- MoReSe4, 2D form, under an in-plane biaxial strain of +1%: PBE density of states within about 0.2 eV of the Fermi level 0.456 states/eV per atom
- elemental tin (Sn) (space group R-3, #148): AM05 density of states within about 0.2 eV of the Fermi level 0.207 states/eV per atom
- NiCu (space group P-6m2, #187): PBEsol (remark: doubtful) density of states within about 0.2 eV of the Fermi level 0.839 states/eV per atom
- ScBiFe2O6 (space group P4/mmm, #123): r2SCAN density of states within about 0.2 eV of the Fermi level 0.476 states/eV per atom, spin polarisation near the Fermi level -56.59 %, largest spin moment on one atom 2.955 μB
- MnSiS3, sheet, on the lattice of ZnSiS3: rev-vdW-DF2 density of states within about 0.2 eV of the Fermi level 0.461 states/eV per atom, spin polarisation near the Fermi level -62.26 %, largest spin moment on one atom 2.743 μB
- WMo (space group P21/m, #11): LDA density of states within about 0.2 eV of the Fermi level 0.538 states/eV per atom, mean Fermi velocity 7.509 10⁵ m/s
- PtNi (space group P-3m1, #164): PBE density of states within about 0.2 eV of the Fermi level 1.865 states/eV per atom, mean Fermi velocity 2.327 10⁵ m/s, spin polarisation near the Fermi level -72.73 %, largest spin moment on one atom 0.838 μB; vs measured: Ni0.5Pt0.5 (alloy, Fm-3m): ordered moment = 0.28 μB (for Ni, magnetic diffuse neutron scattering)
- Hf2CN (space group R-3m): PBE density of states within about 0.2 eV of the Fermi level 0.225 states/eV per atom
- B2 TiCu: r2SCAN (remark: doubtful) density of states within about 0.2 eV of the Fermi level 0.519 states/eV per atom, spin polarisation near the Fermi level -20.05 %
- NbMoS2Se2, sheet: GFN1-xTB (tight binding) density of states within about 0.2 eV of the Fermi level 0.726 states/eV per atom
- Ti2Sn (space group P63/mmc, #194), P = 7.5 GPa: PBE (remark: doubtful) density of states within about 0.2 eV of the Fermi level 0.514 states/eV per atom
- FePt2Ni (space group P4/mmm, #123), P = 4.5 GPa: PBE density of states within about 0.2 eV of the Fermi level 0.843 states/eV per atom, mean Fermi velocity 3.459 10⁵ m/s, spin polarisation near the Fermi level -55.13 %, largest spin moment on one atom 3.148 μB, Drude plasma energy (mean over directions) 5.983 eV, Drude plasma energy (in the basal plane) 6.112 eV
- bcc molybdenum: r2SCAN density of states within about 0.2 eV of the Fermi level 0.568 states/eV per atom, mean Fermi velocity 8.217 10⁵ m/s
- Heusler FeCo2In (space group Fm-3m), -2% uniaxial strain along [111]: PBE (remark: doubtful) density of states within about 0.2 eV of the Fermi level 0.330 states/eV per atom, spin polarisation near the Fermi level 23.41 %
- Pd3Au3Sn2 (space group Pmm2, #25), -2.4% (001) biaxial strain, out-of-plane dimension fixed: PBEsol density of states within about 0.2 eV of the Fermi level 0.392 states/eV per atom, energy relative to the unstrained cell 22.55 meV/atom, mean in-plane stress, positive in tension -9.225 GPa
- RuCo2Si6 (space group P-3m1, #164), +3% uniaxial strain parallel to [0001]: PBE density of states within about 0.2 eV of the Fermi level 0.329 states/eV per atom
- Ru (space group Im-3m): LAK density of states within about 0.2 eV of the Fermi level 1.701 states/eV per atom, mean Fermi velocity 4.124 10⁵ m/s
- TaNbMo2 (space group Pmmm, #47), shear strain of +4.5% between the [010] and [001] directions: PBE density of states within about 0.2 eV of the Fermi level 0.642 states/eV per atom, mean Fermi velocity 6.857 10⁵ m/s, energy relative to the unstrained cell 11.07 meV/atom, shear stress 4.798 GPa
- CoNi3Al4 (space group P4/mmm, #123): LDA density of states within about 0.2 eV of the Fermi level 0.470 states/eV per atom
- SnGe5Si2 (space group P3m1, #156), -0.5% uniaxial strain parallel to [0001]: r2SCAN density of states within about 0.2 eV of the Fermi level 0.054 states/eV per atom, energy relative to the unstrained cell 0.338 meV/atom, uniaxial stress, positive in tension -0.781 GPa
- WTi3 (space group R-3m, #166): PBEsol density of states within about 0.2 eV of the Fermi level 1.736 states/eV per atom, mean Fermi velocity 2.907 10⁵ m/s
- LiScFe2O4 (space group P4/mmm): optB88-vdW density of states within about 0.2 eV of the Fermi level 0.458 states/eV per atom, spin polarisation near the Fermi level -59.38 %, largest spin moment on one atom 2.590 μB
- Fe3GaBi (space group R-3m, #166), +0.8% (0001) biaxial strain: PBEsol density of states within about 0.2 eV of the Fermi level 0.625 states/eV per atom, spin polarisation near the Fermi level 0.34 %, largest spin moment on one atom 2.185 μB
- Au2AgSn2 (space group P3m1), on the lattice of Pd2AgSn2: PBEsol density of states within about 0.2 eV of the Fermi level 0.384 states/eV per atom
- BaNiS2 (space group P4/nmm, #129): PBE density of states within about 0.2 eV of the Fermi level 0.499 states/eV per atom
- hafnium monocarbide (HfC) (space group P63/mmc, #194): LDA density of states within about 0.2 eV of the Fermi level 0.233 states/eV per atom
- ZrMoSe4, 2D form, uniaxially strained in-plane by +2%, normal to a shortest lattice vector: revPBE density of states within about 0.2 eV of the Fermi level 0.528 states/eV per atom
- AgGaOTe (space group R3m, #160), P = 2 GPa: rSCAN density of states within about 0.2 eV of the Fermi level 0.312 states/eV per atom
- B1 lanthanum monophosphide, -1.5% (001) biaxial strain: PBEsol (remark: doubtful) density of states within about 0.2 eV of the Fermi level 0.123 states/eV per atom
- NbTi3Al4 (space group P4/mmm, #123): PBEsol density of states within about 0.2 eV of the Fermi level 0.710 states/eV per atom
- Pt5SbSi (space group P4/mmm, #123): PBEsol density of states within about 0.2 eV of the Fermi level 0.449 states/eV per atom
- Ag2CuNi (space group P4/mmm, #123), P = 16 GPa: r2SCAN density of states within about 0.2 eV of the Fermi level 0.469 states/eV per atom